Calculated properties

1. Mn2Fe3 (Fmmm), -2.4% uniaxial strain along [010]: PET-OMat-S (machine-learned potential) E_strained − E_unstrained 4.079 meV per atom, tension-positive uniaxial stress -4.685 GPa
2. NbWMo2 (Cmm2), +3% uniaxial strain along [100]: PET-OMat-S (machine-learned potential) E_strained − E_unstrained 13.90 meV per atom, tension-positive uniaxial stress 8.906 GPa
3. 2H-WSe2: DFT (PBE) reciprocal of the direction-averaged inverse hole effective mass 0.896 m_0; vs experiment: WSe2 (1H monolayer, P63/mmc): hole mass 0.4 m_e (monolayer, doped, scanning SET compressibility)
4. LiBiF4 (R-3m): DFT-LDA (remark: without LO-TO splitting) highest-frequency Γ mode without LO–TO splitting 458 1/cm
5. CdBi2 (I4122): r2SCAN meta-GGA ρ 8.394 g cm⁻³, average distance from each atom to its closest neighbor 2.996 Å, a 8.930 Å, length of lattice vector c 5.263 Å, average of the 4 shortest interatomic distances from the Bi site 3.009 Å
6. MnInAl (Fmmm), -2.4% biaxial strain in the (010) plane, other dimensions held: PET-OMat-S (machine-learned potential) E_strained − E_unstrained 14.47 meV per atom, average in-plane normal stress (+ tensile, − compressive) -4.864 GPa
7. AlCoPtNi (Pmmm), -2% uniaxial strain along [001]: DFT-LDA magnetization M 0.36 μB per atom
8. NiBrI (R3m), +3% biaxial strain in the (0001) plane: DFT-LDA magnetization M 0.00 μB per atom
9. rock-salt PbTe: WC calculated minimum direct energy gap 0.638 eV; vs experiment: smallest direct gap 0.32 eV (rocksalt, 300 K, direct)
10. HfTi4S3Se7 (P3m1): r²SCAN+D3(BJ) cell volume per atom 21.6 Å3/atom
11. SrMg2Bi2 (P-3m1), +1.2% uniaxial strain along [11-20]: PET-OMAD-S+D3(BJ) (machine-learned potential) E_strained − E_unstrained 0.683 meV per atom, tension-positive uniaxial stress 0.637 GPa
12. γ''-FeN, +1% biaxial strain in the (001) plane: PET-OMat-S (machine-learned potential) cell volume per atom 9.5 Å3/atom; vs experiment: unstrained FeN (F-43m): volume 9.99 Å³/atom (diffraction)
13. alpha-CsPbI3: GW (G0W0@LDA) calculated minimum direct energy gap 2.241 eV
14. AlBNAs (R3m), -2.25% biaxial strain in the (0001) plane: r2SCAN meta-GGA cell volume per atom 11.9 Å3/atom
15. Sn3PbSeS3 (Immm): r²SCAN+rVV10+SOC (remark: doubtful: it includes the strain energy of another functional's geometry) energy relative to the ordered P4/mmm structure -8.089 meV per atom
16. GdWC2 (Pnma): PBE+U magnetization M 0.00 μB per atom
17. SnSiGe2O8 (Imm2): LAK calculated minimum direct energy gap 2.878 eV
18. ZrMoCS (P-6m2): MACE-MPA-0 (machine-learned potential) (remark: without LO-TO splitting) highest-frequency Γ mode without LO–TO splitting 421 1/cm
19. PbSnO3 (Pm-3m), at 5 GPa: GW (G0W0@PBEsol) calculated band-gap energy 3.59 eV; vs experiment: PbSnO3 (Fd-3m) at ambient pressure: band gap 2.8 eV (powder, UV-vis diffuse reflectance)
20. FeSbO4 (Cmmm), +2.4% uniaxial strain along [010]: r2SCAN meta-GGA a 6.460 Å, lattice parameter b 6.856 Å, length of lattice vector c 3.061 Å, ρ 5.919 g cm⁻³, average distance from each atom to its closest neighbor 1.985 Å, shortest Sb–neighbor distance in the first coordination shell 1.967 Å; vs experiment: unstrained FeSbO4 (rutile, P42/mnm): density 6 g/cm³ (powder)
21. ZrTi3O8 (C222), +3.6% shear strain between [100] and [010]: GFN1-xTB (tight binding) (remark: doubtful: the cells may differ in a second way, such as a distortion that only some of them made, so their differences needn't come from the stated change) calculated minimum direct energy gap 1.923 eV
22. HfSiO4 (Pmma): SevenNet-l3i5 (machine-learned potential) ΔH_f -3.02 eV per atom; vs experiment: HfSiO4 (I41/amd): formation enthalpy -2050 kJ/mol (powder, 298 K, drop solution calorimetry)
23. Al4Sb3P (P-43m), P-43m order: DFT (PBEsol) cell volume per atom 26.8 Å3/atom
24. InS (C2/m), on the lattice of InSe: HSE06@PBE calculated band-gap energy 1.67 eV; vs experiment: unstrained InS (orthorhombic, Pnnm): band gap 1.9 eV
25. In2ScAlN4 (I-4), on the lattice of In2GaAlN4: HSE06 hybrid DFT calculated band-gap energy 3.04 eV
26. CdCoBr4, two-dimensional structure: DFT (PBEsol) magnetization M 0.50 μB per atom
27. Ti (P6/mmm): r2SCAN meta-GGA bulk modulus B 119 GPa; vs experiment: bulk modulus 107 GPa (equation of state from high pressure-temperature diffraction)
28. Fe2CoNi3B6 (Amm2), -2.25% biaxial strain in the (010) plane, other dimensions held: DFT (PBEsol) average distance from each atom to its closest neighbor 1.904 Å, shortest Co–neighbor distance in the first coordination shell 2.031 Å, longest Co–neighbour distance in the first coordination sphere 2.103 Å
29. PdAu2InSn (P3m1): MS2 (remark: doubtful: it includes the strain energy of another functional's geometry) ΔH_f -0.22 eV per atom
30. Ga3P2As (P3m1), +0.75% uniaxial strain along [0001]: PET-OMat-S (machine-learned potential) cell volume per atom 21.9 Å3/atom
31. Li2HfWO6 (R3), -4.5% uniaxial strain along [0001]: SevenNet-0 (machine-learned potential) E_strained − E_unstrained 11.54 meV per atom, tension-positive uniaxial stress -7.195 GPa
32. 8H-SiC (P63mc): DFT (PBEsol) a 3.079 Å, length of lattice vector c 20.14 Å, ρ 3.221 g cm⁻³, average distance from each atom to its closest neighbor 1.886 Å; vs experiment: a = 3.079, c = 20.147 Å (8H); SiC (α (hexagonal), P63mc): density 3.21 g/cm³